r²SCAN predicts that the (061) surface of orthorhombic MnThSi<sub>2</sub> (Cmcm) has a specific surface energy of 1.20 J m⁻². r²SCAN gives Zn2Co3AlS8 (P-43m) a density of 4.32 g/cm3, a formation energy with respect to competing phases of 8 meV per atom and a cohesion energy of 3.95 eV atom⁻¹. r²SCAN gives Ag2Zn2O5 (P1) an average volume per atom of 13.5 A^3/atom. r²SCAN predicts that tetragonal NbZnN (P4mm) has an average volume per atom of 13.1 A^3/atom. r²SCAN gives TlGeSe3 (P31) a computed energy band gap of 1.75 eV. r²SCAN+rVV10 gives monoclinic FeY<sub>2</sub>S<sub>5</sub> (P2<sub>1</sub>/c) a computed energy band gap of 0.10 eV. r²SCAN gives orthorhombic KTcO<sub>5</sub>As (Pna2<sub>1</sub>) an average volume per atom of 14.9 A^3/atom. r²SCAN gives WGa9 (Cm) a density of 6.93 g/cm3, a formation energy with respect to competing phases of 73 meV per atom, a cohesion energy of 3.32 eV atom⁻¹ and a N(E<sub>F</sub>) of 0.17 per eV per atom. r²SCAN+U+rVV10 predicts that orthorhombic VCoCuO<sub>4</sub> (Imma) has a density of 5.38 g/cm3 and a formation energy with respect to competing phases of 21 meV per atom. G0W0 from r²SCAN gives trigonal VAs<sub>2</sub>O<sub>6</sub> (P-31m) (start: r²SCAN) a r2SCAN+G0W0 band gap of 1.96 eV, a smallest same-spin direct gap from G0W0 on top of r²SCAN of 2.01 eV, a CBM spin splitting (G0W0, r²SCAN starting point) of 0.00 eV and an exchange splitting of the valence band maximum from G₀W₀ on top of r²SCAN of 0.00 eV. r²SCAN+U+rVV10 gives monoclinic MoTa<sub>2</sub>O<sub>7</sub> (P2<sub>1</sub>/c) (remark: the magnetic order is undecided) a largest local moment of 1.20 μB, a μ_0M_s of 0.20 T, a modulus of the electron spin polarization P(E<sub>F</sub>) of 100 % and a min(E<sub>non</sub>-FM) − E<sub>FM</sub> of 0.0 meV per magnetic atom. r²SCAN predicts that MnCo2Cu2Be2Ga (P4/mmm) has a ΔE<sub>f</sub> of -0.13 eV atom⁻¹. r²SCAN predicts that Mg3O2 (Immm) has a computed minimum direct energy gap of 1.13 eV. r²SCAN gives Sr2Y2Se5 (P21/m) an average volume per atom of 28.7 A^3/atom. the learned potential PET-MAD, at its own relaxed structure and not DFT's gives La2AlN3 (C2/c) a mean atomic volume of the MLFF-optimized structure of 15.22 A^3/atom, a MLIP formation energy (MLIP-relaxed structures) of -1.583 eV atom⁻¹ and a MLIP energy above competing phases (MLIP-relaxed structures) of 35 meV per atom. r²SCAN predicts that Li2O (P-6) has a magnetic moment of 0.00 μB/atom. r²SCAN+rVV10 gives monoclinic RuLaF<sub>7</sub> (P2<sub>1</sub>/c) a computed minimum direct energy gap of 0.78 eV. r²SCAN predicts that orthorhombic Mo<sub>2</sub>YN<sub>3</sub> (Cmmm) has a magnetic moment of 0.00 μB/atom. r²SCAN predicts that triclinic AuCu<sub>2</sub>CoReGe (P1) has an average volume per atom of 13.8 A^3/atom. r²SCAN+rVV10 gives CrMo5Te6 (Pm) a magnetic moment of 0.00 μB/atom. DD-r²SCANH with spin-orbit coupling predicts that rhombohedral InNaSe<sub>2</sub> (R-3m) has a computed energy band gap of 2.22 eV. r²SCAN gives tetragonal Y<sub>2</sub>GeO (I-42d) a relative energy of the α-NaFeO<sub>2</sub>-type phase of 56 meV per atom. r²SCAN predicts that Cs2Ca5ClF11 (Cmmm) has a ΔE<sub>f</sub> of -3.84 eV atom⁻¹. r²SCAN gives W3N5 (Pbca) a ΔE<sub>f</sub> of -0.47 eV atom⁻¹. r²SCAN predicts that rhombohedral ScAgO<sub>2</sub> (R-3m) has an average volume per atom of 12.5 A^3/atom. the RPA on the bulk modulus (on r²SCAN's orbitals) predicts that NiGaAl (F-43m) has a B<sub>0</sub> (RPA) of 115 GPa. r²SCAN+U gives orthorhombic VYO<sub>3</sub> (Pnma) an average volume per atom of 11.3 A^3/atom. Experimentally, VYO3 (Pnma) has a volume of 11.14 Å³/atom (diffraction). derived from r²SCAN and from AFQMC on cohesion (with the RPA's size correction) gives low quartz (SiO<sub>2</sub>) an AFQMC cohesive energy density of 0.512 eV/Å³. r²SCAN predicts that monoclinic KFeCrV<sub>2</sub>O<sub>9</sub>H (P2<sub>1</sub>/m) has a magnetic moment of 0.00 μB/atom. r²SCAN predicts that monoclinic Ga<sub>3</sub>ZnCo<sub>3</sub> (P2<sub>1</sub>/m) has an average volume per atom of 12.8 A^3/atom. r²SCAN+U, by a search for non-collinear orders predicts that orthorhombic Fe<sub>2</sub>AgOF<sub>5</sub> (Pmma) has a total magnetic moment allowing for noncollinear order of 0.00 μB per formula unit. r²SCAN+U gives rhombohedral Ca<sub>3</sub>Fe<sub>2</sub>Se<sub>6</sub>O<sub>18</sub> (R-3c) a m<sub>net</sub> per magnetic atom (spins free to rotate) of 0.00 μB.